First-principles data

hexagonal NbZr3N4 (space group P-6m2, No. 187)
functional: DFT-LDA
atomic volume: 11.2 Å3/atom

moissanite-6H (SiC), +2.4% biaxial strain in the (11-20) plane
functional: GFN1-xTB (tight binding)
atomic volume: 11.7 Å3/atom
lab value: unstrained SiC (6-layer polytype, P63mc): volume = 10.36 Å³/atom (diffraction)

α-GaN, at 12 GPa
functional: PBEsol+D3(BJ)
atomic volume: 11.1 Å3/atom
lab value: GaN (P63mc) at ambient pressure: volume = 11.52 Å³/atom (diffraction)

D022 TaAl3 (space group I4/mmm, No. 139), at 3 GPa
functional: PET-MAD-S 1.6 (machine-learned potential)
atomic volume: 15.3 Å3/atom
lab value: TaAl3 (I4/mmm) at ambient pressure: volume = 15.75 Å³/atom (293 K, diffraction)